Crystal, Symmetry, Case, Theory, Volume [Å3/atom], experimental value
ordered Cd₀.₅Hg₀.₅Se, "P4̄m2, #115", "biaxial ε∥ = -1.5%, (001) plane", Stillinger-Weber (force field), 27, -
Bi₂Sb₂Se₃Te₃, "R3m, #160", -, LDA, 29, -
6H-CSi, "P6₃mc, #186", -0.5% [112̄0] uniaxial strain, MEAM (force field), 10, "unstrained CSi (6-layer polytype, P63mc): volume = 10.36 Å³/atom (diffraction)"
Hf₂NbO₈V, "I4̄, #82", -, r2SCAN, 11, -
HfO₆Pb₂Ti, "P4/mmm, #123", under 5 GPa, MACE-MPA-0 (machine-learned potential), 13, -
B₂CoMn, "Pmn2₁, #31", -2.4% [001] uniaxial strain, CHGNet 0.3.0 (machine-learned potential), 8, -
Mo2N, I41/amd, -1% biaxial strain in the (110) plane, PBE, 12, unstrained Mo2N (I41/amd): volume = 11.76 Å³/atom (diffraction)
Fe₃Mn₂, "Fmmm, #69", +1.2% [010] uniaxial strain, PBEsol, 11, -